First-principles data

Task: estimate the MACE-MPA-0 (machine-learned potential) result for B2 CoFe in Pm-3m (remark: without LO-TO splitting).
Answer: highest-frequency Γ mode without LO–TO splitting 223 cm-1

Task: estimate the PW91 result for Zn₂AgCo in P4/mmm (biaxially strained by +1% in the (001) plane, cell otherwise fixed) (remark: without LO-TO splitting).
Answer: highest-frequency Γ mode without LO–TO splitting 229 cm-1

Task: estimate the GFN1-xTB (tight binding) result for ordered Sn₀.₁₂₅Ge₀.₁₂₅Si₀.₇₅ in P4̄2m (under an applied pressure of 0.5 GPa) (remark: without LO-TO splitting).
Answer: highest-frequency Γ mode without LO–TO splitting 450 cm-1

Task: estimate the Tersoff (force field) result for GeSi₂ in C2/m (under biaxial strain of -3% in the (001) plane) (remark: without LO-TO splitting).
Answer: highest-frequency Γ mode without LO–TO splitting 561 cm-1

Task: estimate the BLYP result for cubic ZnS (under biaxial strain of +3% in the (001) plane) (remark: without LO-TO splitting).
Answer: highest-frequency Γ mode without LO–TO splitting 228 cm-1
In the lab, unstrained ZnS (F-43m) shows a highest zone-centre phonon of 277 cm⁻¹ (Raman scattering at room temperature).

Task: estimate the MACE-MPA-0+D3(BJ) (machine-learned potential) result for ZrSe₂ in P3̄m1 (+2% strain along the [11̄00] axis, no transverse cell relaxation) (remark: without LO-TO splitting).
Answer: highest-frequency Γ mode without LO–TO splitting 223 cm-1

Task: estimate the Tersoff (force field) result for Ge3Si in P3m1 (+1.8% shear strain between [1-100] and [0001]) (remark: without LO-TO splitting).
Answer: highest-frequency Γ mode without LO–TO splitting 431 cm-1

Task: estimate the PET-OMat-S (machine-learned potential) result for an isolated sheet of InTe (remark: without LO-TO splitting).
Answer: highest-frequency Γ mode without LO–TO splitting 193 cm-1

Q: What does LDA give for ordered In₂S₂.₅Se₀.₅ in C2 (uniaxial strain ε = +1% along [100]) (remark: without LO-TO splitting)?
A: The highest-frequency Γ mode without LO–TO splitting is 335 cm-1.

Q: What does r²SCAN give for ordered W₀.₅Mo₀.₅O₃ in Amm2 (biaxially strained by +2% in the (001) plane, cell otherwise fixed) (remark: without LO-TO splitting)?
A: The highest-frequency Γ mode without LO–TO splitting is 921 cm-1.

Task: estimate the MACE-MPA-0 (machine-learned potential) result for SnSi₂Ge₃ in Imm2 (under biaxial strain of +2.4% in the (001) plane) (remark: without LO-TO splitting).
Answer: highest-frequency Γ mode without LO–TO splitting 280 cm-1

Q: What does PBE give for cubic BaTiO3 in Pm-3m (remark: without LO-TO splitting)?
A: The highest-frequency Γ mode without LO–TO splitting is 452 cm-1.
As measured, BaTiO3 (P4mm) has a highest zone-centre phonon of 515 cm⁻¹ (single crystal, Raman).

Q: What does PET-OMat-S (machine-learned potential) give for Al₂Hf₄CN in P3̄m1 (remark: without LO-TO splitting)?
A: The highest-frequency Γ mode without LO–TO splitting is 613 cm-1.

Q: What does vdW-DF-C09 give for GaBi in Fm3̄m (remark: without LO-TO splitting)?
A: The highest-frequency Γ mode without LO–TO splitting is 108 cm-1.

Q: What does SevenNet-0+D3(BJ) (machine-learned potential) give for ordered In₀.₅Al₁.₅O₃ in R3 (remark: without LO-TO splitting)?
A: The highest-frequency Γ mode without LO–TO splitting is 699 cm-1.

Q: What does MACE-MPA-0 (machine-learned potential) give for ordered Sn₀.₅Ge₀.₅S in R3̄m (remark: without LO-TO splitting)?
A: The highest-frequency Γ mode without LO–TO splitting is 235 cm-1.

Task: estimate the PBE result for InAs (under biaxial strain of +1% in the (110) plane) (remark: without LO-TO splitting).
Answer: highest-frequency Γ mode without LO–TO splitting 198 cm-1
When unstrained InAs (F-43m) is measured, the highest zone-centre phonon is 221.8 cm⁻¹ (polycrystal, 295 K, micro-Raman).

Q: What does PBEsol give for ordered HgS₀.₅Se₀.₅ in P4̄m2 (uniaxial strain ε = +0.5% along [001]) (remark: without LO-TO splitting)?
A: The highest-frequency Γ mode without LO–TO splitting is 227 cm-1.

Q: What does MACE-MPA-0 (machine-learned potential) give for Ti₂BaEuO₆ in P4/mmm (remark: without LO-TO splitting)?
A: The highest-frequency Γ mode without LO–TO splitting is 639 cm-1.

Task: estimate the r²SCAN result for Si3Ge2Sn in P3m1 (+1% biaxial strain in the (0001) plane) (remark: without LO-TO splitting).
Answer: highest-frequency Γ mode without LO–TO splitting 468 cm-1

Q: What does PBEsol give for ordered Ga₀.₂Al₀.₈Sb in Imm2 (remark: without LO-TO splitting)?
A: The highest-frequency Γ mode without LO–TO splitting is 318 cm-1.

Task: estimate the WC result for HgBe2SeTe2 in I-4m2 (remark: doubtful; without LO-TO splitting).
Answer: highest-frequency Γ mode without LO–TO splitting 541 cm-1

Task: estimate the MACE-MPA-0 (machine-learned potential) result for ordered Ta₀.₇₅Nb₀.₂₅C in Cmmm (remark: without LO-TO splitting).
Answer: highest-frequency Γ mode without LO–TO splitting 681 cm-1

Q: What does SevenNet-0 (machine-learned potential) give for an isolated sheet of CrWO₆ (in the unit cell of WMoO₆) (remark: without LO-TO splitting)?
A: The highest-frequency Γ mode without LO–TO splitting is 1022 cm-1.

Task: estimate the PBEsol result for BiSn in I4̄m2 (under biaxial strain of +2.4% in the (100) plane) (remark: without LO-TO splitting).
Answer: highest-frequency Γ mode without LO–TO splitting 92 cm-1

Q: What does PBE give for Zn₂HgMgO₄ in P3m1 (+2.25% shear, axes [0001] and [11̄00]) (remark: without LO-TO splitting)?
A: The highest-frequency Γ mode without LO–TO splitting is 557 cm-1.

Task: estimate the PET-OMAD-S (machine-learned potential) result for ordered Nb₀.₅Ta₀.₅Al₃ in C2/m (remark: without LO-TO splitting).
Answer: highest-frequency Γ mode without LO–TO splitting 340 cm-1

Q: What does PBE give for TiNa₂Cl₆ in Fm3̄m (remark: without LO-TO splitting)?
A: The highest-frequency Γ mode without LO–TO splitting is 328 cm-1.

Task: estimate the GFN1-xTB (tight binding) result for CuPt-ordered Ga₀.₅Al₀.₅As (uniaxial strain ε = +1.2% along [0001]) (remark: without LO-TO splitting).
Answer: highest-frequency Γ mode without LO–TO splitting 319 cm-1

Q: What does PBEsol give for gamma-AlTi in P4/mmm (under an applied pressure of 3 GPa) (remark: without LO-TO splitting)?
A: The highest-frequency Γ mode without LO–TO splitting is 326 cm-1.

Task: estimate the PET-MAD-S 1.6 (machine-learned potential) result for ordered Ge₀.₈₇₅Si₀.₁₂₅ in Pmm2 (under biaxial strain of -1.5% in the (100) plane) (remark: without LO-TO splitting).
Answer: highest-frequency Γ mode without LO–TO splitting 389 cm-1

Q: What does rigid-ion Morse (force field) give for ordered Zr₀.₅Ti₀.₅O₂ in Cmmm (uniaxial strain ε = +0.75% along [001]) (remark: without LO-TO splitting)?
A: The highest-frequency Γ mode without LO–TO splitting is 908 cm-1.
Measurements on unstrained Zr0.5Ti0.5O2 (zirconium titanate, Zr/Ti disordered, Pbcn) find a highest zone-centre phonon of 790 cm⁻¹ (powder, Raman spectroscopy).